When Eu2ScTaN4 (space group P2/m, #10) is calculated with r2SCAN, the volume is 13.1 Å^3/atom.

When Gd2BiAuO6 (space group P-1, #2) is calculated with r2SCAN, the volume is 14.4 Å^3/atom.

We ran r2SCAN on Co8H (space group P-3m1, #164) and found that its volume is 9.7 Å^3/atom.

When NiTcO3 (space group P-1) is calculated with r2SCAN+U, the volume is 10.3 Å^3/atom.

We ran r2SCAN on BaLa2CoO5 (space group I4/mcm, #140) and found that its volume is 15.3 Å^3/atom.

When CsAgF4 (space group I4/mcm, #140) is calculated with r2SCAN, the volume is 20.7 Å^3/atom.

We ran r2SCAN on CsYSe2 (space group P63/mmc) and found that its volume is 32.5 Å^3/atom.

We ran r2SCAN on V2Ni3Pt3 (space group R-3m, #166) and found that its volume is 13.2 Å^3/atom.

When GaV(OH)6 (space group P1, #1) is calculated with r2SCAN+U+rVV10, the volume is 7.2 Å^3/atom.

When BaNi2P2 (space group I4/mmm, #139) is calculated with r2SCAN+rVV10, the volume is 18.1 Å^3/atom.

When FeO (space group P3121) is calculated with r2SCAN+U, the volume is 10.4 Å^3/atom. In experiments on FeO (R-3m), the volume is 10.04 Å³/atom (12 K, diffraction).

When Y4CuFe2O12 (space group P-1) is calculated with r2SCAN+U, the volume is 11.5 Å^3/atom.